DFT results

orthorhombic titanium boride (TiB) (space group No. 62) by DFT (PBE) -> average volume per atom 10.7 Å³/atom; vs expt.: volume 10.67 Å³/atom (diffraction)
orthorhombic intermetallic Ti3Zn (space group No. 25), -1.5% biaxial strain in the (001) plane by DFT (PBE) -> average volume per atom 16.2 Å³/atom
trigonal copper indium scandium oxide (Cu2InScO4) (space group No. 164) by MACE-MPA-0+D3(BJ) (machine-learned potential) -> average volume per atom 13.4 Å³/atom
orthorhombic intermetallic Ta3Mo2 (space group No. 69) by DFT (PBEsol) -> average volume per atom 16.6 Å³/atom
M-type LuTaO4 by r2SCAN meta-GGA -> average volume per atom 11.9 Å³/atom; vs expt.: LuTaO4 (P2/c): volume 11.92 Å³/atom (diffraction)
trigonal Ge3Ta5C5Sn3 (space group No. 156), at 4 GPa by rev-vdW-DF2 -> average volume per atom 17.2 Å³/atom
tetragonal scandium aluminum nitride (ScAlN2) (space group No. 123) by DFT (PBEsol) -> average volume per atom 9.9 Å³/atom
rutile IrO2, +1% uniaxial strain along [001] by SCAN -> average volume per atom 10.6 Å³/atom; vs expt.: unstrained IrO2 (P42/mnm): volume 10.68 Å³/atom (diffraction)
tetragonal indium aluminum phosphide (InAlP2) (space group No. 115), +0.5% uniaxial strain along [110] by GFN1-xTB (tight binding) -> average volume per atom 23.8 Å³/atom
HfSSe (space group P3m1), at 1 GPa by PBE+D3(BJ) -> average volume per atom 22.3 Å³/atom
hexagonal Ag2V3S6Te (space group No. 189) by r2SCAN meta-GGA -> average volume per atom 17.7 Å³/atom; vs expt.: volume 17.74 Å³/atom (293 K, diffraction)
tetragonal lanthanum lutetium aluminum oxide (LaLuAl2O6) (space group No. 123), at 6 GPa by PET-OMAD-S+D3(BJ) (machine-learned potential) -> average volume per atom 9.9 Å³/atom